DFT results

When Ni5Ga3 (space group Cmmm) (+2% uniaxial strain along [001]) is calculated with DFT-r2SCAN, the volume per atom is 11.6 Å^3/atom. Measurements on unstrained Ni5Ga3 (Cmmm) find a volume of 11.92 Å³/atom (diffraction).
When PbFCl-type SrFCl is calculated with DFT-PBEsol (remark: without LO-TO splitting), the top zone-centre optical mode is 311 cm^-1.
When a sheet of BN is calculated with PBEsol+D3, the CBM depth below vacuum is 1.25 eV.
When calcium manganese aluminum germanide (Ca₅MnAl₄Ge₅) (space group P3m1, no. 156) is calculated with DFT-PBE, the formation energy from the elements is -0.41 eV per atom.
We ran DFT-PBE on magnesium copper oxide (MgCuO₂) (space group Cm, no. 8) and found that its calculated energy band gap is 0.00 eV.
When FePd₂Pt intermetallic (space group Pmmm, no. 47) (on the lattice of FeCo2Pt) is calculated with DFT-PBE, the total magnetic moment per atom is 0.86 Bohr magnetons per atom.
When InGa3N4 (space group P-6m2) is calculated with PET-OMat-S (machine-learned potential), the formation energy from the elements is -0.08 eV per atom.
When SnSiO₄ (space group F4̄3m, no. 216) (at 1.5 GPa) is calculated with B3LYP, the calculated energy band gap is 5.22 eV.
We ran DFT-PBEsol on Bi₂WO₆ (BWO) (space group Aea2, no. 41) (+1.6% uniaxial strain along [001], other dimensions held) and found that its mean distance to the closest neighbouring atom is 1.993 angstrom, its shortest bond length from W to its first coordination sphere is 1.799 angstrom and its first-shell W bond distance (max.) is 1.865 angstrom.
We ran DFT-PBEsol on anti-ThCr2Si2-type Er2BiO2 (space group I4/mmm) and found that its spin polarization P close to the Fermi level is -95.15 % and its maximum site-projected spin moment is 2.690 μ_B.
We ran DFT-PBEsol on HfTiO4 (space group I-4m2) (remark: without LO-TO splitting) and found that its top zone-centre optical mode is 690 cm^-1.
We ran DFT-PBEsol on indium gallium aluminum nitride (InGaAl₂N₄) (space group P3m1, no. 156) (+2% biaxial strain in the (11-20) plane, other dimensions held) and found that its calculated energy band gap is 0.73 eV.